Simulation summary

[r²SCAN] CoV2S4 in Fd-3m: volume = 17.5 Å³ per atom
[LDA] trititanium aluminide in Fm-3m: volume = 15.6 Å³ per atom [expt.: Ti3Al (P63/mmc): volume 16.72 Å³/atom (300 K, diffraction)]